Simulation summary

- AlAs2Ga4P2Sb in #8: GFN1-xTB (tight binding) energy of mixing from Ga4AlAs4Sb and Ga4AlP4Sb in the Cm structure -18.52 meV/atom
- AgPbSn in Fmmm, (110) surface, 4.9 Å film: PBEsol (remark: doubtful: the k-mesh, or the interpolation on it, may be too coarse) density of states within about 0.2 eV of the Fermi level 0.561 states/eV per atom
- (11-20)-oriented C3Hf2NZr2 surface in #166, 6.5 Å slab: LDA density of states within about 0.2 eV of the Fermi level 0.355 states/eV per atom
- MgMn6Sn3Ge3 in P-6m2: LDA density of states within about 0.4 eV of the Fermi level 0.709 states/eV per atom, spin polarisation near the Fermi level -6.14 %, largest spin moment on one atom 2.198 μB
- Bi4GeSe8Sn in #8, 2D sheet, 2L: r2SCAN+D3(BJ) (remark: doubtful) work function 5.74 eV
- (001)-oriented CoFeNi surface in #10, 18.4 Å slab: PBE work function 4.93 eV
- CGe2Si3 in #119: PBEsol density of states within about 0.4 eV of the Fermi level 0.135 states/eV per atom
- Nb4CN2 in I-4m2: r2SCAN+SOC (remark: doubtful: it includes the strain energy of another functional's geometry) energy of formation -0.96 eV/atom
- AgRh in P4/mmm: PBEsol density 11.55 g/cm³, mean distance to the nearest neighbour 2.692 Å, mean distance from Rh to its 12 nearest neighbours 2.782 Å, mean distance from Ag to its 12 nearest neighbours 2.782 Å
- KFe2As2 in I4/mmm, (101) surface, 3.6 Å film: PBEsol density of states within about 0.2 eV of the Fermi level 0.627 states/eV per atom, spin polarisation near the Fermi level -72.45 %, largest spin moment on one atom 2.112 μB
- HfSiO4 in F-43m, (110) surface, 8.7 Å film: PBE ionization energy 5.89 eV
- AlSc2, (11-20) surface slab, approx. thickness 7 Å, Mg instead of the outermost Sc: PBE mean distance to the nearest neighbour 2.901 Å, height between the outermost atoms 5.182 Å, distance from a replaced site to the nearest atom of the rest of the film 2.904 Å
- SnGe3S4 in Pm, neutral Sn-on-Ge antisite (site 3 of 3), 32-atom cell: HSE06@PBE calculated widest gap near the Fermi level 1.305 eV, calculated gap between filled and empty levels 1.305 eV; vs experiment: Ge0.75Sn0.25S (Pnma): band gap 1.4 eV (nanostructure, diffuse reflectance)
- Ge-IV: PBEsol density of states within about 0.2 eV of the Fermi level 0.230 states/eV per atom
- CaLiN in #62, neutral vacant calcium site, 24-atom supercell: HSE03 calculated widest gap near the Fermi level 0.875 eV, calculated gap between filled and empty levels 0.162 eV, net spin moment of the cell 2 μB, largest spin moment on one atom 0.495 μB
- GeSe2 in Fdd2, Sb substituting for Ge (site 1 of 2), 16.7% Sb: WC net spin moment of the cell 1 μB, largest spin moment on one atom 0.283 μB